Calculated properties

NiFe₂ (Fm-3m, No. 225) was studied in DFT-PBEsol, where its lowest Γ-point phonon frequency excluding acoustic modes (imaginary reported as negative) equals 197.7 1/cm.
wurtzite InAs (P63mc) was studied in DFT-PBEsol, where its lowest Γ-point phonon frequency excluding acoustic modes (imaginary reported as negative) equals 37.70 1/cm.
CuVOTe (P4/nmm, No. 129) was studied in CHGNet 0.3.0 (machine-learned potential), where its lowest Γ-point phonon frequency excluding acoustic modes (imaginary reported as negative) equals -129.6 1/cm.
tetragonal molybdenum disilicide (under 3 GPa pressure) was studied in DFT-PBEsol, where its lowest Γ-point phonon frequency excluding acoustic modes (imaginary reported as negative) equals 285.6 1/cm.
AlGa2P3 (I-4m2) (+3% biaxial strain in the (001) plane) was studied in DFT-PBEsol, where its lowest Γ-point phonon frequency excluding acoustic modes (imaginary reported as negative) equals 94.77 1/cm.
Pb₇S₄Se₃ (R-3m, No. 166) was studied in DFT-PBE, where its lowest Γ-point phonon frequency excluding acoustic modes (imaginary reported as negative) equals 22.74 1/cm.
Within PET-OMat-S (machine-learned potential), LaAlSi (I41md) (+2% biaxial strain in the (001) plane, other dimensions held) is found to have a lowest Γ-point phonon frequency excluding acoustic modes (imaginary reported as negative) of 96.08 1/cm.
MgSn₅O₆ (Pm, No. 6) was studied in MACE-MPA-0+D3(BJ) (machine-learned potential), where its lowest Γ-point phonon frequency excluding acoustic modes (imaginary reported as negative) equals -30.91 1/cm.
Within PET-MAD-S 1.6 (machine-learned potential), ordered Ba₀.₅Sr₀.₅In₃ (Fm-3m, No. 225) is found to have a lowest Γ-point phonon frequency excluding acoustic modes (imaginary reported as negative) of -37.60 1/cm.
InAl2As2Sb (P3m1) was studied in PET-OMat-S (machine-learned potential), where its lowest Γ-point phonon frequency excluding acoustic modes (imaginary reported as negative) equals 41.55 1/cm.
Within r²SCAN+D3(BJ)-ATM, MgZnO2 (R3m) (+2.4% biaxial strain in the (0001) plane) is found to have a lowest Γ-point phonon frequency excluding acoustic modes (imaginary reported as negative) of 128.1 1/cm, an average high-frequency dielectric constant of 3.525, a long-wavelength index of refraction (isotropic average) of 1.877 and a linear birefringence (e-ray index minus o-ray index) of -0.048.
elpasolite dipotassium sodium hexafluoroaluminate (under biaxial strain of +1% in the (111) plane) was studied in DFT-PBEsol, where its lowest Γ-point phonon frequency excluding acoustic modes (imaginary reported as negative) equals 29.18 1/cm, its average high-frequency dielectric constant equals 2.016, its long-wavelength index of refraction (isotropic average) equals 1.420 and its linear birefringence (e-ray index minus o-ray index) equals 0.000. Measurements on unstrained K2NaAlF6 (Fm-3m) find a refractive index of 1.376 (at 589 nm).
Within DFT-PBEsol, AgAu₃O₂ (R-3m, No. 166) is found to have a lowest Γ-point phonon frequency excluding acoustic modes (imaginary reported as negative) of 60.40 1/cm.
Within PET-OMAD-S+D3(BJ) (machine-learned potential), Al₂NP (P3m1, No. 156) (under 20 GPa pressure) is found to have a lowest Γ-point phonon frequency excluding acoustic modes (imaginary reported as negative) of -25.30 1/cm.
LiCu2 (P-3m1) (on the lattice of LiAg2) was studied in DFT-PBEsol, where its lowest Γ-point phonon frequency excluding acoustic modes (imaginary reported as negative) equals 91.08 1/cm.
Within PET-MAD-S 1.6 (machine-learned potential), CuAu-type NaBi is found to have a lowest Γ-point phonon frequency excluding acoustic modes (imaginary reported as negative) of 109.7 1/cm.